First-principles data

| formula | space group | system | theory | volume [Å³/atom] | experiment |
|---|---|---|---|---|---|
| MgCoGe | P4/nmm | +0.75% biaxial strain in the (001) plane | rev-vdW-DF2 | 15.5 | - |
| Ga2Se2Te | I4_1md | +1.5% biaxial strain in the (100) plane | BLYP | 34.2 | unstrained Ga2Se2Te (I41md): volume = 28.26 Å³/atom (diffraction) |
| Mg2ZnN2 | I4/mmm | +2% uniaxial strain along [100] | TM | 12.0 | - |
| CuNbGe | I4/mmm | - | r²SCAN | 14.8 | - |